DFT results

| compound | symmetry | system | lab value | theory | remark | work function φ [eV] |
|---|---|---|---|---|---|---|
| Zn2CdMgO4 | Amm2, #38 | (010) facet, 3.9 Å thin film | - | PBEsol | - | 5.68 |
| fcc Pd | - | (001) facet, 5.9 Å thin film | Pd (fcc, Fm-3m): work function 5.12 eV | PBEsol | - | 5.19 |
| K | - | thin film exposing the (0001) face, approx. thickness 8 Å, Na instead of the outermost K | - | r2SCAN+D3(BJ) | - | 2.68 |
| Co2Fe | - | thin film exposing the (001) face, ~8 Å thick ({0001} of the parent hexagonal lattice) | - | optB88-vdW | - | 4.87 |
| TiS2 | P-3m1, #164 | two-dimensional crystal, 3 layers thick | - | optB88-vdW | - | 5.90 |
| NiHfGeSi | P2_1/m, #11 | (010) facet, 3.7 Å thin film | - | LDA | - | 4.51 |
| NbTaN2 | Imm2, #44 | (100) facet, 5.9 Å thin film | - | rev-vdW-DF2 | - | 4.44 |
| CoSi | - | thin film exposing the (110) face, approx. thickness 10 Å, Pd instead of the outermost Co | - | LDA | - | 5.28 |
| CoRuGeSi | P2_1, #4 | (100) facet, 4.6 Å thin film | - | PBE | - | 4.43 |
| rock-salt ZrN | Fm-3m | (001) surface, 11.5 Å film | ZrN (Fm-3m): work function 3.9 eV | vdW-DF | - | 2.20 |
| monoclinic Nb6C5 | - | (110) facet, 9.0 Å thin film | - | PBE | - | 3.20 |
| Ti2ZrN3 | P-3m1, #164 | (10-10) facet, 10.6 Å thin film | - | PBE | - | 3.98 |
| graphite (C) | P6_3/mmc, #194 | two-dimensional crystal, 3 layers thick | C (graphene monolayer, P63/mmc): work function 4.4 eV (monolayer, UPS) | LDA | doubtful | 4.45 |
| WO2 | - | thin film exposing the (110) face, roughly 10 angstroms thick | - | r²SCAN | - | 4.91 |
| CaF2-type NiSi2 | - | (111) facet, 12.4 Å thin film | NiSi2 (Fm-3m): work function 5.03 eV | PBE | - | 4.57 |
| GeBiTe2 | R-3m, #166 | (11-20) facet, 8.3 Å thin film | - | PBEsol | - | 4.20 |
| Zn2PdPt | Pmmm, #47 | (110) facet, 8.7 Å thin film | - | PBE | - | 4.80 |
| pyrite-type RhTe2 | - | (001) facet, 6.4 Å thin film | - | r²SCAN | - | 4.66 |
| phi-In2Ag | I4/mcm, #140 | (101) facet, 8.9 Å thin film | - | PW91 | - | 3.96 |
| Cu3Pt | C2/m, #12 | (010) facet, 6.8 Å thin film | - | r2SCAN+rVV10 | - | 4.59 |
| C3Si | R3m, #160 | (11-20) facet, 7.1 Å thin film | - | PW91 | - | 4.95 |
| Y2C2IBr | Cm, #8 | two-dimensional crystal, 2 layers thick | - | PBE+D3(BJ) | doubtful | 4.51 |
| NbTiC2 | R-3m, #166 | (11-20) facet, 6.2 Å thin film | - | r²SCAN | - | 3.88 |
| Sn2ZnPt | P-3m1, #164 | (10-10) facet, 11.4 Å thin film | - | PBE | - | 4.26 |